Within HSE06@PBE, a sheet of GeSe (+6% uniaxial strain along a shortest lattice vector) (remark: doubtful: the k-points may have missed a band edge, or a crossing of bands) is found to have a VBM depth below vacuum of 4.56 eV.
Within PBEsol, monoclinic TiSiO4 in C2/m, No. 12 (uniaxially strained by +1.5% along [010]) is found to have a hole conductivity effective mass (directional harmonic mean) of 1.918 m_e, a strain energy per atom of 1.979 meV atom⁻¹ and a tension-positive uniaxial stress of 4.490 GPa.
Ge2HfSiN4O2 in P1 (+1% uniaxial strain along [010]) was studied in GW (G₀W₀@PBE), where its computed VBM–CBM gap equals 4.57 eV.
Within PBEsol, trigonal CdZnO2 in P3m1, No. 156 (-3% strain along [0001], no Poisson relaxation) is found to have an average nearest-neighbour interatomic distance of 2.021 Å, a smallest first-neighbour distance of oxygen of 1.926 Å and a largest O–ligand distance in the first coordination shell of 2.181 Å.
Within r2SCAN, orthorhombic SnGe in Pmna, No. 53 ((001) in-plane biaxial strain of -0.5%) is found to have a largest Sn–ligand distance in the first coordination shell of 2.815 Å and a strain perpendicular to the (001) plane of 0.432 %.
monoclinic Cs2O6IBr in Cm, No. 8 ((001) in-plane biaxial strain of -3%) was studied in SevenNet-0 (machine-learned potential), where its strain energy per atom equals 2.884 meV atom⁻¹ and its direction-averaged in-plane stress σip (positive for tension) equals -0.751 GPa.
Experiment gives CdCl2 (R-3m) a density of 4.05 g/cm³ (given as relative density). Within r2SCAN, CdCl2 in Pnnm is found to have a cell length a of 6.016 Å, a lattice constant b of 6.361 Å, a unit-cell edge length c of 3.909 Å, a D_calc of 4.070 g/cc, an average nearest-neighbour interatomic distance of 2.621 Å and a shortest distance between cadmium and a neighbouring atom of 2.621 Å.
In experiments on LiMgPtSn (F-43m), the volume is 16.36 Å³/atom (diffraction). Within PBEsol, LiMgPtSn in F-43m is found to have an average volume per atom of 16.5 Å³/atom.